First-principles data

| formula | symmetry | system | method | remark | result | lab value |
|---|---|---|---|---|---|---|
| ordered W0.5Mo0.5N | P3m1 | - | PBE | - | DOS within ~0.4 eV of E_F 0.661 states/eV per atom | - |
| GaAlAsSb | P3m1 | (11-20) surface, 4.2 Å film | HSE06 | - | valence band maximum below the vacuum level 5.84 eV | - |
| L21 CrCo2Al | - | - | PBEsol | - | formation enthalpy -0.23 eV per atom | - |
| ordered Ga0.25In0.75Sb | Amm2 | neutral missing Ga atom (V_Ga), 32 atoms per supercell | PBEsol | - | computed energy of the lowest unoccupied state relative to the highest occupied state 0.000 eV | - |
| C | R-3m | freestanding sheet, 3 layers thick | r2SCAN+rVV10 | - | workfunction 4.36 eV | C (monolayer graphene, P63/mmc): work function 4.52 eV (monolayer, scanning Kelvin probe force microscopy) |
| InGa2AlO6 | R3 | - | PBEsol | doubtful | hole effective mass m_h* harmonically averaged over directions 1.447 m_0 | - |
| O6 Re1 W1 | P4/mmm | - | rVV10 | - | DOS within ~0.4 eV of E_F 0.175 states/eV per atom | - |
| CeAl3 | - | (111) film, about 10 Å thick, with La for the outermost Ce | LDA | - | DOS within ~0.2 eV of E_F 0.931 states/eV per atom | - |
| Al4 N3 P1 | Pm | neutral missing Al atom (V_Al) (site 3 of 4), +1.5% biaxial epitaxial strain on (001) (ordered-phase indexing), 32-atom simulation cell, elemental phases as reference | LDA | doubtful: it includes the strain energy of another functional's geometry | formation enthalpy 5.23 eV | - |
| As1 Ba1 P1 Pd2 | P4mm | - | optB86b-vdW | - | computed E_gap 0.00 eV | - |
| F3 Rh1(11-20) surface | R-3c | t_film = 7.3 Å | BLYP | - | valence band maximum below the vacuum level 6.63 eV | - |
| ordered Ge0.75Si1.25C | Pm | - | PBEsol | - | cell volume per atom 13.7 Å3/atom | - |
| Fe2 Ni1(0001) surface | P-3m1 | t_film = 4.8 Å | PBEsol | - | workfunction 4.17 eV | - |
| ordered In0.8Ga0.2P0.4As0.6(100) surface | Imm2 | t_film = 4.2 Å | r2SCAN | - | valence band maximum below the vacuum level 5.39 eV | - |
| ordered W0.5Mo0.5Si2(010) surface | Cmmm | t_film = 7.9 Å | AM05 | - | computed E_gap 0.00 eV | - |
| Co1 Se1 | P4/nmm | freestanding sheet, 1L | PBE+D3(BJ) | - | workfunction 4.25 eV | - |
| Li2 Si1(11-20) surface | R-3m | t_film = 6.5 Å | LDA | - | workfunction 3.71 eV | - |
| Al1 As1 W1(110) surface | I4mm | t_film = 11.6 Å | optB88-vdW | - | workfunction 4.33 eV | - |
| ordered PtGe0.5Si0.5 | - | (001)-oriented film, ~11 Å thick, indexed on the ordered crystal's axes | vdW-DF-C09 | - | DOS within ~0.2 eV of E_F 0.383 states/eV per atom | - |
| ordered GaTe0.5Se0.5 | P3m1 | - | PBE+D3(BJ) | - | m_e* 0.09 m_0 | - |
| CdZnS2 | R3m | (11-20) surface, 5.9 Å film | r2SCAN | - | electron affinity 3.71 eV | - |
| ordered W0.5Mo0.5O3 | Pm | - | r2SCAN | doubtful | m_e* 0.86 m_0 | - |
| Ge1 Hf2 N8 Si2 Zr1 | C2 | - | AM05 | doubtful: it includes the strain energy of another functional's geometry | formation enthalpy -1.09 eV per atom | - |
| N4 Na1 Sc1 Zn4 | P2/m | neutral missing Zn atom (V_Zn) (4-fold site), 30 atoms per supercell | PBEsol | doubtful: the moment doesn't fit the electron count, so bands are partly filled on this k-mesh | computed maximum bandgap in the neighbourhood of the Fermi energy 0.929 eV; computed energy of the lowest unoccupied state relative to the highest occupied state 0.000 eV | - |
| Ge1 Ir1 Ni1 Si1(100) surface | Pmn21 | t_film = 7.1 Å | PBE | - | E_surf 1.74 J/m^2 | - |
| ordered Zr0.5Ti0.5O2 | Pmn21 | - | rigid-ion Morse (force field) | - | cell volume per atom 19.3 Å3/atom | - |
| Co1 Te2 | - | (010)-oriented film, approx. thickness 9 Å, S instead of the outermost Te | PBEsol | - | average nearest-neighbor distance 2.365 Å; vertical distance between the top and bottom atoms 7.248 Å; substituent–host NN distance in the slab 2.172 Å | - |
| CsCl-type KI(110) surface | - | t_film = 9.2 Å | PBE0@PBE | - | computed E_g^dir 4.617 eV | bulk KI (NaCl structure, Fm-3m): band gap 6.07 eV |
| InBAsP | Pmn21 | (100) surface, 3.7 Å film | PET-MAD-S 1.6 (machine-learned potential) | - | E_surf 0.57 J/m^2 | - |
| TaNbN2 | P-6m2 | - | LDA | without LO-TO splitting | highest phonon wavenumber at q = 0 (without LO–TO splitting) 630 cm^-1 | - |
| Au1 Pd1 Sn8 | C222 | - | PET-OMat-S (machine-learned potential) | - | formation enthalpy -0.17 eV per atom | - |
| LiCl | R-3m | S substituting for Cl, under +1% of biaxial strain in the (111) plane, 12.5% S | PBEsol | doubtful | c-axis length 8.649 Å; relative variation of the volume per atom -0.888 % | - |